Simulation summary

r2SCAN+rVV10 predicts that sodium telluride (No. 194) has an average volume per atom of 26.9 Å³/atom. Measurements on Na2Te (Fm-3m) find a volume of 32.42 Å³/atom (diffraction).
PBE predicts that AlCo2Ti (No. 123) (+3% biaxial strain in the (110) plane) (remark: doubtful) has an average volume per atom of 12.8 Å³/atom.